DFT results

compound, symmetry, case, theory, remark, result, expt.
iron sulfarsenide (FeAsS), #14, -, r²SCAN+rVV10, -, formation energy -0.41 eV atom⁻¹, -
Zn3La2Ge6, #63, -, "Meep, on r²SCAN", -, wire-grid PER at 365 nm 37.3 dB; optical transmission through the wire-grid polarizer (WGP) at 365 nm 68 %, -
Pb2Sc2Ca2O, #139, -, DFT (r2SCAN), -, formation energy -1.48 eV atom⁻¹, -
Ta15K2O32, #148, -, DFT (r2SCAN), -, volume per atom 12.8 Å^3/atom, -
InZn2AgTe4, #121, -, DFT (r2SCAN), -, largest principal effective mass of holes 0.56 m0; VB1–VB2 splitting at the VBM 0.00 eV; smallest energy separation to the next band among states near the valence band maximum 0.00 eV; abs(Ev↑ − Ev↓) 0.00 eV, -
Zr3O, #155, -, DFT (r2SCAN), -, bulk modulus 141 GPa, -
fingerite (V6Cu11O26), -, -, r²SCAN+U, without scattering by spins, "lattice thermal conductivity along the a axis at 300 K from the Boltzmann transport equation with r2SCAN+U 2.03 W/(m·K); b-axis lattice thermal conductivity κl at T = 300 K from Boltzmann transport theory at the r²SCAN+U level 1.58 W/(m·K); c-axis lattice thermal conductivity at 300 K from the Boltzmann transport equation with r2SCAN+U 2.40 W/(m·K); lattice thermal conductivity along the most conductive direction at 300 K (BTE, r2SCAN+U) 2.46 W/(m·K); r2SCAN+U BTE mean phonon thermal conductivity at 300 K neglecting phonon-isotope scattering 1.97 W/(m·K)", -
Pt6Ca2As3, #189, -, "Meep, on r²SCAN", -, wire-grid PER at 365 nm 23.5 dB; optical transmission through the wire-grid polarizer (WGP) at 365 nm 65 %, -
MnK2Se2, #72, -, DFT (r2SCAN), -, volume per atom 30.1 Å^3/atom, volume = 30.44 Å³/atom (diffraction)
Lu2BaO4, #62, -, DFT (r2SCAN), -, volume per atom 14.8 Å^3/atom, -
(113) ZnMgTe2 surface, #115, -, DFT (r2SCAN), -, E_surf 0.45 J m-2, -
Cs2SnAs2, Ibam, -, r²SCANh, -, computed energy band gap 1.75 eV, -
Ca3SrO4, #65, "bands: hse06, direction: fastest, kelvin: 300, field: 300, length: 50", ensemble Monte Carlo (on r²SCAN's valleys corrected by HSE06), -, peak electron drift velocity 1.66 10⁷ cm/s; applied field needed to bring electrons to 90% of their highest drift velocity 800 kV/cm; field E_peak of maximum electron drift velocity 1000 kV/cm; electron vd (300 kV/cm) 0.85 10⁷ cm/s; electron ⟨E⟩ at 300 kV/cm 0.056 eV; electron v_avg from x = 0 to 50 nm under an applied field of 300 kV/cm 0.834 10⁷ cm/s, -
InGeSe3, #162, -, r²SCAN's bands fitted to HSE06's (with spin-orbit coupling), -, HSE06+SOC band gap of the bands used 1.38 eV, -
AlTi3N2, P63/mmc, -, "r²SCAN, Reuss's bound at 300 K", -, r2SCAN Reuss-averaged bulk modulus at 300 K 184.1 GPa, -
Ruddlesden–Popper Ti3Sr4O10, -, -, hybrid DFT (HSE06), -, computed energy band gap 3.37 eV, "Ti3Sr4O10 (I4/mmm): band gap = 3.39 eV (film, 49.3 nm, in the basal plane, ellipsometry and reflectivity)"
Ca4Sb2Te, #122, -, hybrid DFT (HSE06), -, formation energy -1.36 eV atom⁻¹, -
MnLaSbO, #129, -, DFT (r2SCAN), -, shear modulus 37 GPa; modulus of elasticity 92 GPa, -
Zn4SeS3, Pmn21, -, DFT (r2SCAN), -, ion-clamped dielectric constant 5.61; lowest zone-centre optical mode frequency 63 cm^-1; ω_max(Γ) with LO–TO splitting 339 cm^-1, -
CuNbO3F, P-1, -, r²SCAN+U, -, formation energy -2.35 eV atom⁻¹, -
Zn2Pt2Ba3As4, #12, -, DFT (r2SCAN), -, formation energy -0.91 eV atom⁻¹, -
Y3C, #166, -, rev-vdW-DF2, -, formation energy -0.21 eV atom⁻¹, -
Cu3Li2, #139, -, DFT (r2SCAN), -, crystal density 5.53 g cm⁻³; signed distance to the hull of all other phases (positive above) 70 meV atom⁻¹; cohesive energy of the solid 2.94 eV atom⁻¹; DOS at EF 0.29 per eV per atom, -
alpha-manganese monosulfide, -, -, DFT (r2SCAN), -, crystal density 4.19 g cm⁻³; signed distance to the hull of all other phases (positive above) 45 meV atom⁻¹; cohesive energy of the solid 4.17 eV atom⁻¹, "density = 3.99 g/cm³ (α, pycnometry), cohesive energy = 4.01 eV per atom (six-coordinate structure)"
SnIn3Au4, #25, -, r²SCAN+rVV10, -, computed energy band gap 0.00 eV, -
OsGd2, #139, -, r²SCAN+rVV10, -, highest magnetic moment on any atom 7.11 μ_B; saturation magnetization 0.00 T; spin polarization ratio at the Fermi energy (absolute value) 0.00 %; energy gain of the FM state over the most stable alternative spin configuration -17 meV per magnetic atom, -
AlCdCuS3, #8, -, hybrid DFT (HSE06), -, computed minimum direct band gap 1.94 eV; computed band gap including spin-orbit coupling 1.92 eV; crystal density 3.99 g cm⁻³; signed distance to the hull of all other phases (positive above) 30 meV atom⁻¹, -
BiCaNaF6, #143, "wavelength: 355, thickness: 2000, diameter: 80, bias: 5, gap: HSE06, bands: semilocal, hole mobility: 0.5", a device simulation on DFT inputs, with an input set by hand, hole drift mobility in the photodiode 0.5 cm² V⁻¹ s⁻¹, -
(221) cubic caesium silver antimony bromide surface, -, -, r²SCAN+rVV10, -, E_surf 0.28 J m-2, -
InCuGeS4, #82, -, HSE06 with spin-orbit coupling, -, "m*_DOS,e (n side) 0.29 m0; computed Eg^dir − Eg 0.00 eV", -
RuU2C2, #139, -, DFT (r2SCAN), -, volume per atom 14.9 Å^3/atom, -
C3A (Ca3Al2O6), #148, -, r²SCAN+rVV10, -, net magnetization 0.00 μB per atom, -